Simulation summary

TiTc [Pm-3m], (221) surface
functional: r2SCAN
surface energy: 2.88 J/m²

triclinic BiInF8 [P-1]
functional: HSE06+D3
computed least direct gap: 4.48 eV
computed band gap with spin-orbit coupling: 4.48 eV
density: 5.08 g/cm³
energy above competing phases: 18 meV/atom

monoclinic Hg2CdTe3 [Cc]
functional: HSE06
computed least direct gap: 0.48 eV
computed band gap with spin-orbit coupling: 0.17 eV

Zr2In2Si3Te [Cmcm]
functional: r2SCAN+rVV10
density: 6.23 g/cm³
energy above competing phases: 30 meV/atom
cohesive energy: 4.86 eV/atom
states at Fermi level: 0.24 per eV per atom

Y6N7 [Cm], (001) surface
functional: r2SCAN
surface energy: 0.75 J/m²

cubic TiSb [P2_13]
functional: r2SCAN
volume: 19.6 Å³ per atom
observed: TiSb (P63/mmc): volume = 22.91 Å³/atom (diffraction)

monoclinic BAsSe3 [P2_1/c]
functional: r2SCAN+rVV10
energy of formation: -0.11 eV per atom

triclinic Zn14AuHf13O42 [P1]
functional: HSE06
density: 8.41 g/cm³
energy above competing phases: 99 meV/atom

orthorhombic Y2BiN [Cmcm]
functional: r2SCAN
energy of formation: -1.39 eV per atom

rock-salt TiC
functional: r2SCAN
mean surface energy of the equilibrium shape: 1.78 J/m²
share of the equilibrium shape on its main form of face: 100 %
flatness of the equilibrium shape: 1
elongation of the equilibrium shape: 1
formation energy of a 5 nm particle: -0.812 eV per atom
observed: mean surface energy = 1.19 J/m² (polycrystal)

CuBe4AlO6 [P63/mmc]
functional: PBEsol
bulk modulus: 205 GPa

tetragonal Li2Pd5AlI4 [I4/mmm]
functional: r2SCAN+rVV10
net moment: 0.00 μB per atom

rhombohedral Ta3C2 [R3m]
functional: r2SCAN
density: 14.73 g/cm³
energy above competing phases: 112 meV/atom
cohesive energy: 8.42 eV/atom
states at Fermi level: 0.40 per eV per atom

triclinic Ba12Sr5ZnU6O36 [P-1], spin polarisation off
functional: HSE06
volume: 16.9 Å³ per atom

orthorhombic ScInS3 [Pnma]
functional: r2SCAN
net moment: 0.00 μB per atom

TcGa31Sn8Sb16Te7I [Cm]
functional: r2SCAN+rVV10
computed band gap: 0.24 eV

monoclinic Cs4Na3CaSbTe3(001) [C2/m]
functional: r2SCAN+rVV10
semilocal ionisation energy: 2.24 eV
semilocal electron affinity: 0.45 eV

orthorhombic NaLiCaI4 [Pnma]
functional: PBEsol, at the ground state's structure
estimated depth of Ce³⁺'s 5d level below the conduction band: 1.99 eV

trigonal Zr2CS2 [P-3m1]
functional: r2SCAN
bulk modulus: 42 GPa

Rb5Ce2GdS8 [Cm]
functional: r2SCAN+rVV10
remark: the magnetic order is undecided
largest atomic moment: 6.97 μB
magnetisation: 0.06 T
lead of parallel spins over the best other order: -1 meV per magnetic atom

hexagonal Lu2N [P-6m2]
functional: r2SCAN
density: 10.97 g/cm³
energy above competing phases: 42 meV/atom
cohesive energy: 5.82 eV/atom
states at Fermi level: 0.33 per eV per atom

tetragonal CeB4 [P4/mbm]
functional: PBEsol
computed band gap: 0.00 eV

monoclinic Ag16Cd7PdSi8Se24S8 [Cm]
functional: r2SCANh
volume: 24.6 Å³ per atom

Pd12ZnSb3 [P4/mmm]
functional: r2SCAN
volume: 15.8 Å³ per atom